Computed values

Crystal; Symmetry; System; Method; Remark; Result; expt.
GeSi7; R3m; -2.25% biaxial strain in the (0001) plane; GFN1-xTB (tight binding); doubtful: the gap is so narrow that the bands may be inverted; direction-averaged hole mass m_h (harmonic mean) 0.294 mₑ; -
Nb₄CN₃; Cmmm; -; SevenNet-0 (machine-learned potential); -; volume 11 A^3/atom; -
PdAu₄Cu₃Sn₄; C2/m; -3.6% uniaxial strain along [001], other dimensions held; r2SCAN+SOC; -; density of states N(E) averaged over approximately E_F ± 0.4 eV 0.309 states/eV per atom; -
CaIrO₂S; P4/mmm; -; MACE-MPA-0 (machine-learned potential); -; "arithmetic mean of the Voigt and Reuss shear moduli 49.02 GPa; VRH-averaged elastic modulus E 130.6 GPa; elastic modulus C11 284.3 GPa; elastic modulus C12 122.5 GPa; elastic modulus C13 82.54 GPa; elastic modulus C33 130.1 GPa"; -
copper aluminum oxide; R3m; -; PBE; -; enthalpy of formation -1.6 eV atom⁻¹; -
In4Al2P3As3; Cm; -; HSE06+D4; -; calculated smallest valence-to-conduction band gap at the same k-point 1.565 eV; -
MnCoAgSn; F-43m; +0.8% uniaxial strain along [111]; PBEsol; -; "density of states N(E) averaged over approximately E_F ± 0.2 eV 0.810 states/eV per atom; mean Fermi velocity ⟨v_F⟩ 3.663 10⁵ m/s; spin polarization near E_F -38.22 %; maximum local spin moment 3.448 μ_B"; -
HfWO₅; Pmn2₁; +2% biaxial strain in the (010) plane; PBE; -; calculated smallest valence-to-conduction band gap at the same k-point 0.929 eV; -
TaWC₂; R-3m; +0.8% uniaxial strain along [1-100]; PBEsol; -; mean strain normal to the load axis -0.223 %; -
diniobium carbide; P-3m1; +0.8% biaxial strain in the (0001) plane; PBEsol; -; lowest ω_opt(Γ) (< 0 if imaginary) 154.8 1/cm; -
Pd₂Ni₂SnSi₃; Pm; -; PBE; -; average of the 8 shortest interatomic distances from the Sn site 2.730 angstrom; -
lanthanum scandate; P3m1; -; r2SCAN+rVV10; -; calculated smallest valence-to-conduction band gap at the same k-point 4.226 eV; LaScO3 (Pnma): band gap = 6.0 eV (onset of optical conductivity)